First-principles data

VWO<sub>5</sub> in Cm, No. 8; PBEsol+DMFT; theoretical bandgap energy: 0.54 eV
antifluorite dimagnesium germanide, on the lattice of Mg2Si; r2SCAN meta-GGA; incompressibility: 60 GPa; vs measured: unstrained Mg2Ge (Fm-3m): bulk modulus 54.6 GPa (single crystal, from measured single-crystal elastic constants)